Within r2SCAN, CaZn3 (R-3m) is found to have a formation energy of -0.28 eV/atom. Within r2SCAN, K2NaGa3F12 (R-3m) is found to have a formation energy of -2.99 eV/atom. Within r2SCAN, Y2Sc6Zr (P6/mmm) is found to have a formation energy of 0.09 eV/atom. Within r2SCAN, Sc12Co6Rh (Im-3) is found to have a formation energy of -0.20 eV/atom. Within r2SCAN+rVV10, KAgZnS2 (Cmme) is found to have a formation energy of -0.85 eV/atom. Experiment gives ErSb (Fm-3m) a formation enthalpy of -226.7 kJ/mol (EMF). Within r2SCAN+rVV10, rock-salt erbium antimonide (Fm-3m) is found to have a formation energy of -1.35 eV/atom. C10H22N4O10 (C2) was studied in r2SCAN+rVV10, where its formation energy equals -0.68 eV/atom. Ag6HfF12 (R-3) was studied in r2SCAN, where its formation energy equals -1.97 eV/atom. Within r2SCAN+rVV10, Rb4U3Se10 (I4/mmm) is found to have a formation energy of -1.38 eV/atom. C15H18N2O4 (P-1) was studied in r2SCAN+rVV10, where its formation energy equals -0.18 eV/atom. Within r2SCAN+rVV10, CsRbZnI4 (P21/m) is found to have a formation energy of -1.33 eV/atom. Fe7Nb(PO4)12 (P1) was studied in r2SCAN+U, where its formation energy equals -1.99 eV/atom.